Task: estimate the DFT-r2SCAN result for Ti6O (space group P-31m, #162).
Answer: ħω_p,a 2.2 eV and c-axis plasma frequency 3.2 eV

Q: What does DFT-r2SCAN give for YCuGe (space group P63/mmc)?
A: The ħΩ_p is 2.6 eV, the Fermi-surface rms of the electron group velocity is 0.37 ×10⁶ m/s, the N(EF) for both spins is 0.37 per eV per atom, the λe-ph is 0.34, the transport EPC parameter is 0.36 and the phonon energy ħω where cumulative λtr(ω) reaches λtr/2 is 15 meV.

Task: estimate the DFT-r2SCAN result for Cd2Yb (space group P63/mmc, #194).
Answer: ħΩ_p 3.8 eV, Fermi-surface rms of the electron group velocity 0.46 ×10⁶ m/s, ω_log 8.8 meV, λ-weighted rms phonon frequency √⟨ω²⟩ 9.9 meV, λ⟨ω²⟩ 20 meV² and phonon energy at which the cumulative electron-phonon coupling λ(ω) reaches half its total 8.6 meV

Q: What does DFT-r2SCAN give for V3Co (space group Pm-3n)?
A: The ħΩ_p is 3.5 eV, the Fermi-surface rms of the electron group velocity is 0.35 ×10⁶ m/s, the N(EF) for both spins is 0.49 per eV per atom, the λe-ph is 0.27, the transport EPC parameter is 0.27 and the phonon energy ħω where cumulative λtr(ω) reaches λtr/2 is 26 meV.

Q: What does DFT-r2SCAN give for rock-salt ScS (space group Fm-3m, #225)?
A: The ħΩ_p is 6.7 eV, the Fermi-surface rms of the electron group velocity is 0.77 ×10⁶ m/s, the N(EF) for both spins is 0.51 per eV per atom, the λe-ph is 0.89, the transport EPC parameter is 1.36 and the phonon energy ħω where cumulative λtr(ω) reaches λtr/2 is 14 meV.
Measurements on ScS (Fm-3m) find an electron–phonon coupling constant of 0.61 (rocksalt, ceramic, by McMillan's formula, specific heat with McMillan formula).

Task: estimate the DFT-r2SCAN result for Zr6C3O2 (space group C2/m).
Answer: ħΩ_p 3.5 eV, Fermi-surface rms of the electron group velocity 0.49 ×10⁶ m/s, N(EF) for both spins 0.27 per eV per atom, λe-ph 0.36, transport EPC parameter 0.37 and phonon energy ħω where cumulative λtr(ω) reaches λtr/2 28 meV

Task: estimate the DFT-r2SCAN result for Ni4ScAs2 (space group P42/mnm, #136).
Answer: ħΩ_p 2.9 eV, Fermi-surface rms of the electron group velocity 0.29 ×10⁶ m/s, N(EF) for both spins 0.52 per eV per atom, λe-ph 0.26, transport EPC parameter 0.26 and phonon energy ħω where cumulative λtr(ω) reaches λtr/2 18 meV

Q: What does DFT-r2SCAN give for InIr4MgSc2 (space group P4/mmm, #123)?
A: The ħω_p,a is 5.3 eV and the c-axis plasma frequency is 5.3 eV.